PBEsol run on MgHgSe2 [C2/m] finished: θD^el = 163.3 K
HSE06 run on WPt2Ni2 [C2/m] finished: θD^el = 353.1 K
PBEsol run on Rb2AlH5 [P4/mmm] finished: θD^el = 322.6 K
PBEsol run on Cr2Sn [I4/mmm] finished: θD^el = 438.8 K
LDA run on In4P3Sb [Pmm2] finished: θD^el = 265.0 K
PBEsol run on MgOsO4 [Pnc2] finished: θD^el = 520.1 K
r2SCAN run on EuInAlGe2 [P3m1] finished: θD^el = 272.6 K
PBEsol run on TiIr2Ga [P4/mmm] finished: θD^el = 355.4 K
PBEsol run on PbSbO2F [P2_1/m] finished: θD^el = 193.0 K
PBEsol run on Pd3HgO6 [Cmmm] finished: θD^el = 390.0 K
PBEsol run on CaGeP2O8 [C2/m] finished: θD^el = 599.7 K
PBEsol run on CaCoPtO6 [P312] finished: θD^el = 413.9 K
PBEsol run on Rb2InBiI6 [R3] finished: θD^el = 91.41 K
PBEsol run on CdHgZn2Te4 [Cm] finished: θD^el = 176.1 K
PBEsol run on CuAgGa2Se2Te2 [P1] finished: θD^el = 223.3 K
PBEsol run on Cd5S3SeTe [Imm2] finished: θD^el = 193.6 K
PBEsol run on LaRu2B2 [Fddd] finished: θD^el = 363.1 K; vs experimental value: LaRu2B2 (LaRu2B2-type orthorhombic, F222): Debye temperature = 343 K (ceramic, calorimetric, heat capacity)
PET-OMAD-S (machine-learned potential) run on Sn2SiGe3 [Cm] finished: θD^el = 264.5 K
PBEsol run on MoP [P-6m2] finished: θD^el = 604.1 K; vs experimental value: Debye temperature = 573 K (hexagonal WC-type, single crystal, calorimetric, specific heat)
r2SCAN run on Ca2Pd4SiGeP2 [Amm2] finished: θD^el = 335.7 K
HSE06 run on Ag2Te2Se [C2/m] finished: θD^el = 109.4 K
PBEsol run on Hg3MgSSe3 [Pm] finished: θD^el = 158.9 K
PBEsol run on NaLiTa2S4 [P-3m1] finished: θD^el = 391.2 K
PBEsol run on ZrV3C2N2 [Pmmm] finished: θD^el = 836.8 K